We ran LDA on RuCoAl2 (P4/mmm) and found that its elastic Debye temperature is 585.1 K. When LiScAuSn (F-43m) is calculated with PBEsol, the density of states within about 0.2 eV of the Fermi level is 0.540 states/eV per atom, the mean Fermi velocity is 4.120 10⁵ m/s, the elastic constant C11 is 81.64 GPa, the elastic constant C12 is 87.08 GPa and the elastic constant C44 is 47.67 GPa. When 2H-SiC (applied [1-100]–[0001] shear of +1.5%) is calculated with PBEsol, the lowest optical phonon at the zone centre (negative if imaginary) is 253.3 cm⁻¹, the mean electronic relative permittivity is 7.160 and the long-wavelength refractive index (mean over directions) is 2.676. Experimentally, unstrained SiC (2H, P63mc) has a refractive index of 2.6686 (at 500 nm). Experimentally, unstrained SiC (P63mc) has an electronic permittivity of 6.84 (along c, long-wavelength limit of Cauchy fit to measured indices). We ran SevenNet-0 (machine-learned potential) on Fe2Co3Pt7Mn2 (P4mm) and found that its energy of formation is -0.1 eV/atom.